Pt₃Cu₄ (#160), at 3 gigapascals; PBEsol; calculated E_gap: 0.00 eV
W₃VSe₈ (#187), +0.8% equibiaxial strain in (101̄0); r2SCAN+D3(BJ) (remark: doubtful: so small a gap may close between the k-points); calculated E_gap: 0.06 eV
Li₃TaO₄ (lithium orthotantalate) (#31), at 7.5 gigapascals; r²SCAN; calculated E_gap: 4.36 eV; vs experiment: Li3TaO4 (alloy, Fm-3m) at ambient pressure: band gap = 4.65 eV
AlGaNb₂O₈ (#8), uniaxial strain ε = -0.5% along [001]; HSE06; calculated E_gap: 5.05 eV
CrVNbN₃ (#107); HSE06 (remark: doubtful); calculated E_gap: 0.00 eV
CS₂ (carbon disulfide) (#194); TM; calculated E_gap: 0.00 eV
CdHgZn₄S₆ (#156); GW (G₀W₀@r2SCAN); calculated E_gap: 1.80 eV
Mg₃Sn₂S₂Te₃ (#160); PBEsol; calculated E_gap: 0.00 eV